Calculated properties

With DFT-r2SCAN, we obtain for Mo3GdBaKO12 (space group No. 5) (remark: the magnetic order is undecided) a maximum atomic magnetic moment μ_max of 6.89 Bohr magnetons, a saturation magnetization of 0.00 T and an energy of the lowest non-ferromagnetic order relative to the ferromagnetic state of 0.0 meV per magnetic atom.
Calculations on L12 Al3U with DFT-r2SCAN yield a maximum atomic magnetic moment μ_max of 2.31 Bohr magnetons, a saturation magnetization of 0.00 T, a magnitude of the spin polarisation P at the Fermi energy of 0.00 % and an energy of the lowest non-ferromagnetic order relative to the ferromagnetic state of -150 meV per magnetic atom.
With DFT-r2SCAN, we obtain for La3CSb (space group No. 194) a maximum atomic magnetic moment μ_max of 0.09 Bohr magnetons, a saturation magnetization of 0.09 T and a magnitude of the spin polarisation P at the Fermi energy of 2 %.
With r2SCAN+rVV10, we obtain for Cu3ZrSe3 (space group R-3) (remark: the magnetic order is undecided) a maximum atomic magnetic moment μ_max of 0.54 Bohr magnetons, a saturation magnetization of 0.09 T and an energy of the lowest non-ferromagnetic order relative to the ferromagnetic state of 1 meV per magnetic atom.
With r2SCAN+rVV10, we obtain for Ni3In (space group P63/mmc) a maximum atomic magnetic moment μ_max of 0.42 Bohr magnetons, a saturation magnetization of 0.00 T, a magnitude of the spin polarisation P at the Fermi energy of 0.00 % and an energy of the lowest non-ferromagnetic order relative to the ferromagnetic state of -4 meV per magnetic atom.
With DFT-r2SCAN, we obtain for Tb2FeCo2 (space group Cmce) (remark: 4f moments left out) a maximum atomic magnetic moment μ_max of 2.53 Bohr magnetons, a saturation magnetization of 0.00 T, a magnitude of the spin polarisation P at the Fermi energy of 0.00 % and an energy of the lowest non-ferromagnetic order relative to the ferromagnetic state of -31 meV per magnetic atom.
As measured, AlNbCo2 (Fm-3m) has an ordered moment of 0.67 μB (for Co) and a saturation moment per atom of 0.338 μB (at 4.2 or 5 K). Calculations on L21 AlNbCo2 with r2SCAN+rVV10 yield a maximum atomic magnetic moment μ_max of 1.19 Bohr magnetons, a saturation magnetization of 0.45 T, a magnitude of the spin polarisation P at the Fermi energy of 100 % and an energy of the lowest non-ferromagnetic order relative to the ferromagnetic state of 127 meV per magnetic atom.
Calculations on AlPt4Fe3 (space group No. 123) with DFT-r2SCAN yield a maximum atomic magnetic moment μ_max of 3.33 Bohr magnetons, a saturation magnetization of 1.12 T, a magnitude of the spin polarisation P at the Fermi energy of 58 % and an energy of the lowest non-ferromagnetic order relative to the ferromagnetic state of 30 meV per magnetic atom.
Calculations on AgNa2F4 (space group No. 14) with DFT-r2SCAN (remark: the magnetic order is undecided) yield a maximum atomic magnetic moment μ_max of 0.56 Bohr magnetons, a saturation magnetization of 0.12 T and an energy of the lowest non-ferromagnetic order relative to the ferromagnetic state of -1 meV per magnetic atom.
With DFT-r2SCAN, we obtain for Zr3Hf3N (space group No. 227) a maximum atomic magnetic moment μ_max of 0.60 Bohr magnetons, a saturation magnetization of 0.16 T, a magnitude of the spin polarisation P at the Fermi energy of 14 % and an energy of the lowest non-ferromagnetic order relative to the ferromagnetic state of 25 meV per magnetic atom.
With DFT-r2SCAN, we obtain for Pt3Co3Ti2 (space group No. 47) a maximum atomic magnetic moment μ_max of 1.65 Bohr magnetons, a saturation magnetization of 0.29 T, a magnitude of the spin polarisation P at the Fermi energy of 81 % and an energy of the lowest non-ferromagnetic order relative to the ferromagnetic state of 54 meV per magnetic atom.
Calculations on Ti2CeO5 (space group No. 59) with DFT-HSE06 yield a maximum atomic magnetic moment μ_max of 0.95 Bohr magnetons, a saturation magnetization of 0.00 T and an energy of the lowest non-ferromagnetic order relative to the ferromagnetic state of -14 meV per magnetic atom.
With DFT-r2SCAN, we obtain for Bi25O38 (space group No. 1) (remark: the magnetic order is undecided) a maximum atomic magnetic moment μ_max of 0.26 Bohr magnetons, a saturation magnetization of 0.01 T and an energy of the lowest non-ferromagnetic order relative to the ferromagnetic state of 0.0 meV per magnetic atom.
Calculations on Ru8RhSr7F48 (space group No. 1) with r2SCANh (remark: the magnetic order is undecided) yield a maximum atomic magnetic moment μ_max of 2.24 Bohr magnetons, a saturation magnetization of 0.10 T and an energy of the lowest non-ferromagnetic order relative to the ferromagnetic state of -1 meV per magnetic atom.
Calculations on Sc2Cu2O5 (space group No. 33) with r2SCAN+U yield a maximum atomic magnetic moment μ_max of 0.67 Bohr magnetons, a saturation magnetization of 0.00 T and an energy of the lowest non-ferromagnetic order relative to the ferromagnetic state of -1 meV per magnetic atom.
With DFT-r2SCAN, we obtain for Sn2Al3Fe3 (space group No. 2) a maximum atomic magnetic moment μ_max of 2.22 Bohr magnetons, a saturation magnetization of 0.00 T, a magnitude of the spin polarisation P at the Fermi energy of 0.00 % and an energy of the lowest non-ferromagnetic order relative to the ferromagnetic state of -41 meV per magnetic atom.
Calculations on MnPrO4 (space group No. 141) with DFT-r2SCAN (remark: 4f moments left out) yield a maximum atomic magnetic moment μ_max of 1.43 Bohr magnetons, a saturation magnetization of 0.00 T and an energy of the lowest non-ferromagnetic order relative to the ferromagnetic state of -8 meV per magnetic atom.
With DFT-r2SCAN, we obtain for CoYGe (space group No. 62) a maximum atomic magnetic moment μ_max of 1.37 Bohr magnetons, a saturation magnetization of 0.00 T, a magnitude of the spin polarisation P at the Fermi energy of 0.00 % and an energy of the lowest non-ferromagnetic order relative to the ferromagnetic state of -65 meV per magnetic atom.
Calculations on Al3FeSr2O8 (space group No. 4) with r2SCAN+U (remark: the magnetic order is undecided) yield a maximum atomic magnetic moment μ_max of 3.77 Bohr magnetons, a saturation magnetization of 0.00 T and an energy of the lowest non-ferromagnetic order relative to the ferromagnetic state of 0.0 meV per magnetic atom.
With r2SCAN+rVV10, we obtain for TiSn3Ge8Te12 (space group Cm) a maximum atomic magnetic moment μ_max of 1.54 Bohr magnetons, a saturation magnetization of 0.00 T and an energy of the lowest non-ferromagnetic order relative to the ferromagnetic state of -6 meV per magnetic atom.
With DFT-r2SCAN, we obtain for Bi15Sc16RuS48 (space group R3) (remark: the magnetic order is undecided) a maximum atomic magnetic moment μ_max of 3.09 Bohr magnetons, a saturation magnetization of 0.03 T and an energy of the lowest non-ferromagnetic order relative to the ferromagnetic state of -1 meV per magnetic atom.
Calculations on MnCo5Ga2 (space group I4/mmm) with DFT-r2SCAN (remark: the magnetic order is undecided) yield a maximum atomic magnetic moment μ_max of 3.26 Bohr magnetons, a saturation magnetization of 1.31 T, a magnitude of the spin polarisation P at the Fermi energy of 40 % and an energy of the lowest non-ferromagnetic order relative to the ferromagnetic state of 4 meV per magnetic atom.
Measurements on Mn5O8 (C2/m) find an ordered moment of 3.8 μB (for Mn, give or take 0.2, the largest of three sites, at 9 K, by neutron diffraction, on a powder). Calculations on Mn5O8 (space group No. 12) with r2SCANh yield a maximum atomic magnetic moment μ_max of 4.08 Bohr magnetons, a saturation magnetization of 0.00 T and an energy of the lowest non-ferromagnetic order relative to the ferromagnetic state of -23 meV per magnetic atom.
Calculations on CrTeCl (space group No. 59) with r2SCAN+rVV10 (remark: the magnetic order is undecided) yield a maximum atomic magnetic moment μ_max of 2.99 Bohr magnetons, a saturation magnetization of 0.50 T, a magnitude of the spin polarisation P at the Fermi energy of 68 % and an energy of the lowest non-ferromagnetic order relative to the ferromagnetic state of 1 meV per magnetic atom.